Computed values

formula  symmetry  functional  remark  result  measured
EuGa$_{2}$Se$_{4}$  Fddd, #70  optB88-vdW  -  a-axis length 12.929 Å; lattice constant b 21.360 Å; cell parameter along the c axis 21.515 Å  a = 12.736, b = 21.336, c = 21.579 Å (diffraction, on the paper's own axes)
AgAsSe$_{2}$  R$\bar{3}$m, #166  r2SCAN0  -  a-axis length 3.870 Å; cell parameter along the c axis 19.752 Å  a = 3.915, c = 20.376 Å (diffraction)
LaNi  Cmcm, #63  PBE+D3  -  a-axis length 3.796 Å; lattice constant b 10.625 Å; cell parameter along the c axis 4.339 Å  a = 3.907, b = 10.81, c = 4.396 Å (on the paper's own axes)
tetragonal BTO  P4mm, #99  HSE06  -  a-axis length 3.950 Å; cell parameter along the c axis 4.137 Å  a = 3.992 Å (perovskite)
beta-PbO2  P42/mnm  AM05  -  a-axis length 5.024 Å; cell parameter along the c axis 3.403 Å  a = 4.941, c = 3.374 Å (plattnerite)
CsOH  Cmc21  HSE06  -  a-axis length 4.398 Å; lattice constant b 11.678 Å; cell parameter along the c axis 4.512 Å  -
Zn$_{3}$P$_{2}$S$_{8}$  P$\bar{4}$n2, #118  PBE0  -  a-axis length 7.891 Å; cell parameter along the c axis 9.117 Å  a = 7.823, c = 9.053 Å (diffraction)
KCu$_{3}$S$_{2}$  C2/m, #12  AM05  -  a-axis length 14.382 Å; lattice constant b 3.831 Å; cell parameter along the c axis 8.231 Å; β angle 113.04 deg  a = 14.773, b = 3.946, c = 8.182 Å (single crystal, X-ray diffraction, on the paper's own axes)
Ag$_{2}$MoI$_{4}$O$_{14}$  C2/c, #15  PBE+D3  -  a-axis length 12.404 Å; lattice constant b 5.770 Å; cell parameter along the c axis 17.496 Å; β angle 98.74 deg  -
Zr$_{2}$InC MAX phase  -  rVV10  -  a-axis length 3.386 Å; cell parameter along the c axis 15.153 Å  a = 3.34, c = 14.91 Å (MAX phase)
thortveitite-type manganese(II) pyrophosphate  -  r2SCAN+rVV10  -  a-axis length 6.617 Å; lattice constant b 8.533 Å; cell parameter along the c axis 4.527 Å; β angle 102.62 deg  a = 6.62, b = 8.578, c = 4.538 Å (powder, 296 K, X-ray diffraction, on the paper's own axes)
alpha-Cd3P2  P42/nmc  r2SCAN0  -  a-axis length 8.760 Å; cell parameter along the c axis 12.301 Å  a = 8.77, c = 12.3 Å (D5_9 type)
tetratitanium heptoxide (Ti$_{4}$O$_{7}$)  P$\bar{1}$, #2  AM05  -  a-axis length 5.565 Å; lattice constant b 6.862 Å; cell parameter along the c axis 7.109 Å; lattice angle α 64.06 deg; β angle 71.04 deg; lattice angle γ 75.17 deg  a = 5.593 Å (X-ray diffraction, on the paper's own axes)
La3LuSe6  Pnnm  r2SCAN+D3  -  a-axis length 14.674 Å; lattice constant b 17.649 Å; cell parameter along the c axis 4.163 Å  a = 14.62, b = 17.574, c = 4.154 Å (193 K, diffraction, on the paper's own axes)
BaAg$_{2}$SnS$_{4}$  I222, #23  PBE  -  a-axis length 6.853 Å; lattice constant b 7.354 Å; cell parameter along the c axis 8.285 Å  a = 6.885, b = 7.122, c = 8.136 Å (single crystal, single-crystal X-ray diffraction, on the paper's own axes)
delafossite CuGaO2  R-3m  revPBE+D3  -  a-axis length 2.976 Å; cell parameter along the c axis 17.319 Å  a = 2.98, c = 17.1 Å (delafossite)
manganese bismuth telluride (Bi$_{2}$MnTe$_{4}$)  R$\bar{3}$m, #166  RPBE  it relaxed far from the starting structure  a-axis length 4.399 Å; cell parameter along the c axis 49.605 Å  a = 4.328, c = 40.912 Å (single crystal, single-crystal X-ray diffraction)
zircon-type holmium phosphate  -  LAK  -  a-axis length 6.890 Å; cell parameter along the c axis 6.036 Å  a = 6.892, c = 6.034 Å (powder X-ray diffraction)
CaB4O7  P21/c  vdW-DF-cx  -  a-axis length 7.795 Å; lattice constant b 9.895 Å; cell parameter along the c axis 14.414 Å; β angle 121.63 deg  -
half-Heusler HoNiSb  -  MS2  -  a-axis length 6.239 Å  a = 6.262 Å (powder)
ZrIrSn  P$\bar{6}$2c, #190  SCAN  -  a-axis length 7.295 Å; cell parameter along the c axis 7.399 Å  a = 7.321, c = 7.322 Å (single crystal, single-crystal X-ray diffraction)
CeRu₂Si₂  No. 139  PBE+D3  -  a-axis length 4.158 Å; cell parameter along the c axis 9.576 Å  a = 4.185, c = 9.794 Å (diffraction)
barium zinc fluoride (BaZnF$_{4}$)  Cmc2$_{1}$, #36  rev-vdW-DF2  -  a-axis length 4.236 Å; lattice constant b 14.551 Å; cell parameter along the c axis 5.840 Å  a = 4.191, b = 14.528, c = 5.837 Å (100 K, diffraction, on the paper's own axes)
CaFeSi2O6  C2/c  PBE+U  -  a-axis length 9.979 Å; lattice constant b 9.156 Å; cell parameter along the c axis 5.333 Å; β angle 105.34 deg  a = 9.845, b = 9.029, c = 5.245 Å (single crystal, 298 K, single-crystal X-ray diffraction, on the paper's own axes)
La$_{3}$Si$_{2}$  P4/mbm, #127  revTPSS  -  a-axis length 7.892 Å; cell parameter along the c axis 4.390 Å  a = 7.87, c = 4.5 Å
uranium disilicide (USi$_{2}$)  I4$_{1}$/amd, #141  SCAN  -  a-axis length 3.890 Å; cell parameter along the c axis 13.995 Å  a = 3.922, c = 14.154 Å (diffraction)
rock-salt ytterbium monoselenide  -  SCAN  -  a-axis length 5.782 Å  a = 5.932 Å (diffraction)
iridium disulfide (IrS$_{2}$)  Pnma, #62  vdW-DF2  -  a-axis length 20.809 Å; lattice constant b 3.694 Å; cell parameter along the c axis 5.871 Å  a = 19.791, b = 3.567, c = 5.624 Å (diffraction, on the paper's own axes)
A15 vanadium-gallium  -  r2SCANh  -  a-axis length 4.863 Å  a = 4.816 Å (A15)
face-centered tetragonal indium  -  vdW-DF2  -  a-axis length 3.432 Å; cell parameter along the c axis 5.589 Å  a = 3.252, c = 4.946 Å (tetragonal, 299 K)
Ce$_{7}$Ni$_{3}$  P6$_{3}$mc, #186  PBE  -  a-axis length 9.561 Å; cell parameter along the c axis 5.988 Å  -
CrB-type nickel monoboride  -  PBE  -  a-axis length 2.947 Å; lattice constant b 7.363 Å  a = 2.93 Å (oC8, on the paper's own axes)